Computed values

Formula; Space group; Case; Method; Remark; Result; observed
Pt2SnSb3; Pm; -; DFT (r2SCAN); -; E_form -0.52 eV/atom; -
KAg9Al2; I41/amd; (001) surface; DFT (r2SCAN); -; specific surface energy 0.80 J m⁻²; -
monoclinic MnNbOF₅·4H₂O; P2₁, monoclinic; -; r2SCAN+U+rVV10; -; total magnetic moment per atom 0.00 μ_B/atom; -
monoclinic Li₃CuCO₇P; P2₁/m, monoclinic; -; r2SCAN+U; -; "shear modulus 21 GPa; E 59 GPa"; -
hexagonal AlCu₂Nd; P6₃/mmc, hexagonal; -; DFT (r2SCAN); 4f levels left out; "volume increase of the Li-filled structure relative to the unfilled host 23.0 %; average Li insertion potential vs. Li metal -0.59 V; average binding energy E_b of Li inserted into the lattice voids -0.59 eV; energy of the Li-filled structure relative to competing phases 139 meV per atom; abs(ΔV)/number of Li atoms inserted 17.39 Å³"; -
orthorhombic VMnO₄; Imma, orthorhombic; -; r2SCAN+U; -; "maximum atomic magnetic moment μ_max 3.28 μ_B; spontaneous magnetization 0.00 T; ferromagnetic stabilization energy relative to the lowest competing magnetic order -36 meV per magnetic atom"; -
Nd2ThSi4; Immm; (100) surface; DFT (r2SCAN); -; specific surface energy 0.95 J m⁻²; -
HgGa2O4; Fd-3m; (100) surface; DFT (r2SCAN); -; valence band maximum below the vacuum level 6.06 eV; -
2H delafossite CrCuO₂; -; -; DFT (r2SCAN); -; E_form -1.76 eV/atom; CrCuO2 (delafossite 3R, R-3m): formation enthalpy = -670.8 kJ/mol (powder, 298 K, third-law analysis of literature emf data with measured heat capacity)
hexagonal Cu₂Ta; P6/mmm, hexagonal; -; DFT (r2SCAN); -; average volume per atom 13.4 Å³ per atom; -
hexagonal GaNi₃Ta₂; P6₃/mmc, hexagonal; -; DFT (r2SCAN); -; total magnetic moment per atom 0.42 μ_B/atom; -
AgVO2(SeO3); Pbcm; -; r2SCAN+U; -; average volume per atom 13.7 Å³ per atom; -
trigonal Ba₂H₃Br; P3̄m1, trigonal; (101̄2) surface plane; DFT (r2SCAN); -; specific surface energy 0.42 J m⁻²; -
trigonal Al₂Co₃Sc; P3̄m1, trigonal; -; DFT (r2SCAN); -; "density 6.07 g cm⁻³; energy above the convex hull of competing phases 21 meV per atom; atomisation energy per atom 4.67 eV/atom; N(E_F) 0.35 per eV per atom"; -
tetragonal SnNa₄S₄; P4̄2₁c, tetragonal; -; DFT (r2SCAN); -; "density 2.64 g cm⁻³; energy above the convex hull of competing phases -32 meV per atom; atomisation energy per atom 3.30 eV/atom"; density = 2.64 g/cm³ (tetragonal)
monoclinic Be₂CdSe₃; Cc, monoclinic; -; r2SCAN+rVV10; -; average volume per atom 20.2 Å³ per atom; -
tetragonal zircon VBiO₄; I4₁/amd, tetragonal; -; DFT (r2SCAN); -; average volume per atom 14.3 Å³ per atom; volume = 14.63 Å³/atom (diffraction)
rorisite (CaClF); P4/nmm, tetragonal; -; DFT (r2SCAN); -; average volume per atom 17.1 Å³ per atom; volume = 17.23 Å³/atom (diffraction)
orthorhombic InBiO₃; Pna2₁, orthorhombic; -; r2SCAN+rVV10; -; average volume per atom 13.9 Å³ per atom; volume = 13.99 Å³/atom (diffraction)
anti-Ruddlesden-Popper Ca₄Sb₂O; -; -; AFQMC on cohesion (against r2SCAN+rVV10); -; change in cohesive energy on going from DFT to auxiliary-field QMC -0.31 eV/atom; -
hexagonal SnAgDy; P6₃mc, hexagonal; -; DFT-PBEsol; -; average volume per atom 22.8 Å³ per atom; -
thortveitite-type In₂Ge₂O₇; C2/m, monoclinic; -; G0W0 with the Bethe-Salpeter equation (from r2SCAN); -; "calculated E_g^opt (G0W0+BSE) 4.25 eV; lowest G₀W₀-BSE excitation energy at Q = 0 4.25 eV; calculated exciton binding energy E_b accounted for in the optical band gap 0.28 eV"; band gap = 4.43 eV
IrB; P-6m2; -; DFT (r2SCAN); -; total magnetic moment per atom 0.00 μ_B/atom; -
gamma-P₃N₅; Imm2, orthorhombic; -; derived from diffusion Monte Carlo on cohesion (with LDA's fixed nodes) and from the RPA on formation and cohesion (on r2SCAN's orbitals); -; amount by which the random phase approximation underestimates the cohesive energy 0.15 eV/atom; -